DFT results

## AlB2-type B2Sc
DFT-PBEsol results
stiffness matrix element C13: 77.27 GPa
stiffness matrix element C33: 381.3 GPa
stiffness matrix element C44: 194.4 GPa
polycrystalline Poisson's ratio ν (Hill average): 0.122
polycrystalline longitudinal sound velocity: 11.22 km/s
transverse elastic wave velocity in the polycrystal: 7.357 km/s

## w-BN (P6_3mc), external pressure of 2.5 GPa
DFT-PBEsol results
stiffness matrix element C13: 65.60 GPa
stiffness matrix element C33: 1068 GPa
stiffness matrix element C44: 335.8 GPa
polycrystalline Poisson's ratio ν (Hill average): 0.126
polycrystalline longitudinal sound velocity: 16.15 km/s
transverse elastic wave velocity in the polycrystal: 10.56 km/s
experiment: BN (cubic, F-43m) at ambient pressure: Poisson's ratio = 0.12; BN (wurtzite, P63mc) at ambient pressure: longitudinal speed of sound = 16000 m/s (orientational average, inelastic X-ray scattering), transverse speed of sound = 11450 m/s (orientational average, inelastic X-ray scattering)

## N2SiZn (P3m1), -1% (0001) biaxial strain
DFT-PBEsol results
stiffness matrix element C13: 99.13 GPa
stiffness matrix element C33: 425.1 GPa
stiffness matrix element C44: 73.35 GPa
strain energy: 3.103 meV atom⁻¹
mean in-plane stress σ_∥ (positive = tensile): -4.214 GPa
polycrystalline Poisson's ratio ν (Hill average): 0.288

## hcp Mg (P63/mmc)
DFT-PBEsol results
stiffness matrix element C13: 20.71 GPa
stiffness matrix element C33: 69.50 GPa
stiffness matrix element C44: 18.72 GPa
polycrystalline Poisson's ratio ν (Hill average): 0.274
polycrystalline longitudinal sound velocity: 6.019 km/s
transverse elastic wave velocity in the polycrystal: 3.357 km/s
experiment: C13 = 20.8 GPa (single crystal), C33 = 61.7 GPa (hexagonal, single crystal, 293 K, ultrasonic), C44 = 16.4 GPa (hcp, single crystal, 300 K), Poisson's ratio = 0.29 (>99% pure), longitudinal speed of sound = 5.77 km/s (drawn, annealed), transverse speed of sound = 3.06 km/s

## AlN2W (P3m1)
DFT-PBEsol results
stiffness matrix element C13: 161.8 GPa
stiffness matrix element C33: 576.6 GPa
stiffness matrix element C44: 70.07 GPa
orientationally averaged unscreened plasma frequency: 3.465 eV
basal-plane Drude plasma energy ħω_p: 3.227 eV
ħω_p,c: 3.898 eV

## CaHg2 (P6/mmm)
DFT-PBEsol results
stiffness matrix element C13: 22.25 GPa
stiffness matrix element C33: 48.09 GPa
stiffness matrix element C44: 15.06 GPa
polycrystalline Poisson's ratio ν (Hill average): 0.306
polycrystalline longitudinal sound velocity: 2.729 km/s
transverse elastic wave velocity in the polycrystal: 1.442 km/s

## α-Ti (P6_3/mmc)
DFT-PBEsol results
stiffness matrix element C13: 82.42 GPa
stiffness matrix element C33: 199.3 GPa
stiffness matrix element C44: 41.87 GPa
orientationally averaged unscreened plasma frequency: 3.927 eV
basal-plane Drude plasma energy ħω_p: 3.898 eV
ħω_p,c: 3.983 eV
experiment: C13 = 69 GPa (hcp, single crystal, 298 K), C33 = 181 GPa (α (hcp), single crystal, 298 K), C44 = 46.7 GPa (hcp), plasma energy = 2.52 eV (Drude fit by eye to infrared optical constants)

## CuIr3 (P-6m2)
DFT-PBEsol results
stiffness matrix element C13: 193.8 GPa
stiffness matrix element C33: 495.5 GPa
stiffness matrix element C44: 92.09 GPa
orientationally averaged unscreened plasma frequency: 6.655 eV
basal-plane Drude plasma energy ħω_p: 7.277 eV
ħω_p,c: 5.191 eV

## TiTaW2 (P4/mmm)
DFT-PBE results
stiffness matrix element C13: 178.4 GPa
stiffness matrix element C33: 300.9 GPa
stiffness matrix element C44: 67.98 GPa
polycrystalline Poisson's ratio ν (Hill average): 0.363
polycrystalline longitudinal sound velocity: 4.529 km/s
transverse elastic wave velocity in the polycrystal: 2.100 km/s

## rutile SnO2 (P42/mnm), -1% biaxial strain in the (001) plane
DFT-PBEsol results
stiffness matrix element C13: 155.6 GPa
stiffness matrix element C33: 408.0 GPa
stiffness matrix element C44: 93.69 GPa
strain energy: 2.451 meV atom⁻¹
mean in-plane stress σ_∥ (positive = tensile): -3.036 GPa
polycrystalline Poisson's ratio ν (Hill average): 0.311
experiment: unstrained SnO2 (P42/mnm): C33 = 449.6 GPa (single crystal), C44 = 103 GPa (single crystal, ultrasonic pulse superposition), Poisson's ratio = 0.291 (polycrystal, 293 K); unstrained SnO2 (cassiterite (rutile structure), P42/mnm): C13 = 155.5 GPa (298 K)

## Al4AsP3 (R3m)
DFT-PBEsol results
stiffness matrix element C13: 44.50 GPa
stiffness matrix element C33: 159.9 GPa
stiffness matrix element C44: 38.79 GPa
polycrystalline Poisson's ratio ν (Hill average): 0.274
empirically estimated Vickers hardness: 6.664 GPa
polycrystalline longitudinal sound velocity: 7.224 km/s

## CMgN2 (R-3m), -1.2% (0001) biaxial strain
DFT-PBEsol results
stiffness matrix element C13: 64.60 GPa
stiffness matrix element C33: 404.8 GPa
stiffness matrix element C44: 0.66 GPa
strain energy: 1.934 meV atom⁻¹
mean in-plane stress σ_∥ (positive = tensile): -2.180 GPa
polycrystalline Poisson's ratio ν (Hill average): 0.399

## HfN2W (P-6m2)
DFT-PBEsol results
stiffness matrix element C13: 162.2 GPa
stiffness matrix element C33: 647.2 GPa
stiffness matrix element C44: 200.1 GPa
ħω_p,c: 0.883 eV
direction-averaged resistivity scaling figure of merit (ρ_0λ): 43.63 10⁻¹⁶ Ω m²
product of resistivity and electron mean free path along the c direction: 156.4 10⁻¹⁶ Ω m²

## Mo2SbP (P-6m2)
DFT (r2SCAN) results
stiffness matrix element C13: 148.2 GPa
stiffness matrix element C33: 376.1 GPa
stiffness matrix element C44: 147.9 GPa
orientationally averaged unscreened plasma frequency: 4.947 eV
basal-plane Drude plasma energy ħω_p: 4.540 eV
ħω_p,c: 5.674 eV

## GaN2Y (P-4m2)
DFT-PBEsol results
stiffness matrix element C13: 119.0 GPa
stiffness matrix element C33: 171.4 GPa
stiffness matrix element C44: 26.52 GPa
polycrystalline Poisson's ratio ν (Hill average): 0.390
polycrystalline longitudinal sound velocity: 5.797 km/s
transverse elastic wave velocity in the polycrystal: 2.465 km/s

## AsGa3P2 (P3m1)
DFT-PBEsol results
stiffness matrix element C13: 37.03 GPa
stiffness matrix element C33: 163.5 GPa
stiffness matrix element C44: 43.90 GPa
polycrystalline Poisson's ratio ν (Hill average): 0.241
empirically estimated Vickers hardness: 7.476 GPa
polycrystalline longitudinal sound velocity: 5.629 km/s

## NbW2 (I4/mmm)
DFT-PBEsol results
stiffness matrix element C13: 179.8 GPa
stiffness matrix element C33: 451.8 GPa
stiffness matrix element C44: 112.0 GPa
polycrystalline Poisson's ratio ν (Hill average): 0.305
polycrystalline longitudinal sound velocity: 5.284 km/s
transverse elastic wave velocity in the polycrystal: 2.797 km/s

## CdSeTe2Zn2 (I-4m2)
DFT-PBEsol results
stiffness matrix element C13: 42.40 GPa
stiffness matrix element C33: 68.50 GPa
stiffness matrix element C44: 27.65 GPa
polycrystalline Poisson's ratio ν (Hill average): 0.322
polycrystalline longitudinal sound velocity: 3.704 km/s
transverse elastic wave velocity in the polycrystal: 1.898 km/s

## CuRu3 (P4/mmm)
DFT-PBE results
stiffness matrix element C13: 197.4 GPa
stiffness matrix element C33: 304.2 GPa
stiffness matrix element C44: 163.8 GPa
polycrystalline Poisson's ratio ν (Hill average): 0.288
polycrystalline longitudinal sound velocity: 6.000 km/s
transverse elastic wave velocity in the polycrystal: 3.272 km/s

## AlB2-type B2V, external pressure of 10 GPa
DFT-PBEsol results
stiffness matrix element C13: 163.7 GPa
stiffness matrix element C33: 568.0 GPa
stiffness matrix element C44: 271.6 GPa
polycrystalline Poisson's ratio ν (Hill average): 0.176
polycrystalline longitudinal sound velocity: 11.46 km/s
transverse elastic wave velocity in the polycrystal: 7.182 km/s

## RuRhAl2 (P4/mmm)
DFT-PBEsol results
stiffness matrix element C13: 141.8 GPa
stiffness matrix element C33: 364.2 GPa
stiffness matrix element C44: 128.1 GPa
orientationally averaged unscreened plasma frequency: 5.985 eV
basal-plane Drude plasma energy ħω_p: 6.106 eV
ħω_p,c: 5.736 eV

## NiAgCu2 (P4/mmm)
DFT-PBEsol results
stiffness matrix element C13: 151.8 GPa
stiffness matrix element C33: 195.1 GPa
stiffness matrix element C44: 89.49 GPa
orientationally averaged unscreened plasma frequency: 5.926 eV
basal-plane Drude plasma energy ħω_p: 5.793 eV
ħω_p,c: 6.182 eV

## ScInN2 (P-4m2), -0.5% biaxial strain in the (001) plane
DFT-PBEsol results
stiffness matrix element C13: 124.1 GPa
stiffness matrix element C33: 173.2 GPa
stiffness matrix element C44: 60.00 GPa
strain energy: 0.339 meV atom⁻¹
mean in-plane stress σ_∥ (positive = tensile): -0.649 GPa
polycrystalline Poisson's ratio ν (Hill average): 0.362

## Al2N3Sc (P3m1)
DFT-PBEsol results
stiffness matrix element C13: 92.47 GPa
stiffness matrix element C33: 372.3 GPa
stiffness matrix element C44: 28.33 GPa
polycrystalline Poisson's ratio ν (Hill average): 0.346
polycrystalline longitudinal sound velocity: 8.784 km/s
transverse elastic wave velocity in the polycrystal: 4.266 km/s

## SrCdSi (P-6m2)
DFT (r2SCAN) results
stiffness matrix element C13: 18.79 GPa
stiffness matrix element C33: 68.10 GPa
stiffness matrix element C44: 23.91 GPa
orientationally averaged unscreened plasma frequency: 2.797 eV
basal-plane Drude plasma energy ħω_p: 3.099 eV
ħω_p,c: 2.063 eV

## HgSSe2Zn2 (I-4m2)
DFT-PBE results
stiffness matrix element C13: 46.45 GPa
stiffness matrix element C33: 75.74 GPa
stiffness matrix element C44: 30.54 GPa
polycrystalline Poisson's ratio ν (Hill average): 0.321
polycrystalline longitudinal sound velocity: 3.810 km/s
transverse elastic wave velocity in the polycrystal: 1.956 km/s

## Ga2InN3 (I-4m2)
DFT-PBEsol results
stiffness matrix element C13: 135.5 GPa
stiffness matrix element C33: 235.0 GPa
stiffness matrix element C44: 113.3 GPa
polycrystalline Poisson's ratio ν (Hill average): 0.290
empirically estimated Vickers hardness: 12.32 GPa
polycrystalline longitudinal sound velocity: 6.530 km/s

## HfNbSi2 (R-3m)
DFT (r2SCAN) results
stiffness matrix element C13: 115.3 GPa
stiffness matrix element C33: 185.4 GPa
stiffness matrix element C44: 104.7 GPa
orientationally averaged unscreened plasma frequency: 4.132 eV
basal-plane Drude plasma energy ħω_p: 4.332 eV
ħω_p,c: 3.698 eV

## Al2TaTi (I4/mmm)
DFT-PBEsol results
stiffness matrix element C13: 106.4 GPa
stiffness matrix element C33: 210.9 GPa
stiffness matrix element C44: 127.2 GPa
orientationally averaged unscreened plasma frequency: 4.983 eV
basal-plane Drude plasma energy ħω_p: 4.902 eV
ħω_p,c: 5.141 eV

## HgAl2Te4 (I-4)
DFT-PBEsol results
stiffness matrix element C13: 25.02 GPa
stiffness matrix element C33: 45.72 GPa
stiffness matrix element C44: 25.13 GPa
polycrystalline Poisson's ratio ν (Hill average): 0.260
polycrystalline longitudinal sound velocity: 3.058 km/s
transverse elastic wave velocity in the polycrystal: 1.742 km/s

## wurtzite BeO (P63mc), at 3 GPa
DFT-PBEsol results
stiffness matrix element C13: 97.44 GPa
stiffness matrix element C33: 491.6 GPa
stiffness matrix element C44: 138.8 GPa
polycrystalline Poisson's ratio ν (Hill average): 0.221
polycrystalline longitudinal sound velocity: 11.96 km/s
transverse elastic wave velocity in the polycrystal: 7.157 km/s
experiment: BeO (P63mc) at ambient pressure: C13 = 82 GPa (from X-ray data), Poisson's ratio = 0.26 (ceramic, 99.5% BeO); BeO (ZnO structure, P63mc) at ambient pressure: transverse speed of sound = 7.35 km/s (polycrystal); BeO (bromellite, P63mc) at ambient pressure: C33 = 494 GPa, C44 = 148 GPa; BeO (wurtzite, P63mc) at ambient pressure: longitudinal speed of sound = 12.157 km/s (298 K, Hill average from single-crystal constants, ultrasonic pulse)

## L10 GaTi
DFT (r2SCAN) results
stiffness matrix element C13: 91.16 GPa
stiffness matrix element C33: 204.8 GPa
stiffness matrix element C44: 116.7 GPa
orientationally averaged unscreened plasma frequency: 5.073 eV
basal-plane Drude plasma energy ħω_p: 5.354 eV
ħω_p,c: 4.458 eV